TaP (space group I41md), at 4 GPa | PBEsol | elastic stiffness constant C$_{44}$ 120.6 GPa | isotropic Poisson ratio (VRH) 0.274 | polycrystalline longitudinal sound velocity 5.907 km s⁻¹ | transverse sound velocity v$_t$ of the polycrystalline aggregate 3.296 km s⁻¹ | elastic Debye temperature θ$_D$ 441.1 K
MgS (space group F-43m) | PBEsol | V/N 22.5 Å^3/atom; vs observed: MgS (Fm-3m): volume = 17.61 Å³/atom (diffraction)